DFT results

AuCuO (space group Cmme)
functional: GW (G0W0 from PBE)
calculated VBM–CBM gap: 0.56 eV

CoGe (space group Pm-3m), spins antiparallel between neighbouring (111) planes
functional: DFT-r2SCAN
maximum local spin moment: 0.000 μB

TiMoS2Se2 (space group P3m1)
functional: GFN1-xTB (tight binding)
remark: doubtful: it relaxed to a cell whose proportions differ from the given one's by over 8%
calculated VBM–CBM gap: 0.13 eV

ordered Mg0.5Hg0.5S (space group R3m)
functional: DFT-PBE
orientationally averaged effective hole mass (harmonic average): 0.599 mₑ

PdSe2 (space group Pa-3), at 3 GPa
functional: DFT-PBE
calculated VBM–CBM gap: 0.00 eV
measured: PdSe2 (Pbca) at ambient pressure: band gap 0.4 eV (thermal gap)

L12 MnPt3 (space group Pm-3m)
functional: SevenNet-0 (machine-learned potential)
volume per atom: 15.2 Å³/atom
measured: volume 14.83 Å³/atom (diffraction)

CaMn2P2 (space group P-3m1), spin-unpolarized
functional: AM05
remark: doubtful: it includes the strain energy of another functional's geometry
energy relative to the FM-initialized state: 77.54 meV per Mn atom

InMnNi2 (space group Fm-3m)
functional: DFT-PBE
lattice constant a: 6.062 Å
ρ: 8.562 g/cc
average nearest-neighbor distance: 2.625 Å
measured: a = 6.071 Å (L2_1, X-ray diffraction)